Computed values

## ZnRuCa in C2/m, no. 12, hafnium replacing calcium (Hf_Ca), 1 in 12
DFT-PBEsol results
density of states within about 0.4 eV of the Fermi level: 0.661 states/eV per atom

## Bi2Na in Fd-3m, no. 227, potassium replacing sodium (K_Na), 25% K
AM05 results
remark: doubtful
density of states within about 0.4 eV of the Fermi level: 0.401 states/eV per atom

## AgRh4La2As3 in P-4m2, no. 115
DFT-PBEsol results
remark: doubtful: it relaxed to a cell whose proportions differ from the given one's by over 8%
density of states within about 0.4 eV of the Fermi level: 0.556 states/eV per atom

## Sc4O in Pm-3m, no. 221, tungsten replacing scandium (W_Sc) (12-fold site), 1 in 32
DFT-HSE06 results
density of states within about 0.4 eV of the Fermi level: 1.066 states/eV per atom

## InHfN2 in P4/nmm, no. 129
optB88-vdW results
density of states within about 0.4 eV of the Fermi level: 0.191 states/eV per atom

## LuB2C in Pbam, no. 55, neutral carbon on the boron site (C_B) (next to 2 B and 1 C), 32-atom cell
r2SCAN+SOC results
density of states within about 0.4 eV of the Fermi level: 0.177 states/eV per atom

## WTi2 in P-3m1, no. 164, neutral titanium on the tungsten site (Ti_W), 27-atom cell
DFT (LDA) results
density of states within about 0.4 eV of the Fermi level: 1.445 states/eV per atom

## FeO in Fm-3m, no. 225
DFT-PBEsol results
density of states within about 0.4 eV of the Fermi level: 0.744 states/eV per atom
spin polarisation near the Fermi level: -80.56 %
largest spin moment on one atom: 3.534 μB
experiment: ordered moment = 4.03 μB (for Fe, for the composition Fe₀.₉₉O, at 8 K, by neutron diffraction, on a powder)